Simulation summary

With vdW-DF-cx, we obtain for As2In2Te5 (P-3m1) a crystallographic density Dx of 6.61 g/cm3, an energy relative to competing phases of 42 meV/atom and a DOS(EF) of 0.41 per eV per atom.
With r2SCAN, we obtain for CoCuGe2Hf2 (Pmc21) a heat of formation of -0.57 eV/atom.
Calculations on Li3SbO4 (P2/c) with r2SCAN yield a V/N of 9.4 Å³/atom. In the lab, it shows a volume of 9.49 Å³/atom (293 K, diffraction).
With r2SCAN, we obtain for AlFe8Ta2Ti (P3m1) a total magnetic moment per atom of 1.33 μ_B/atom.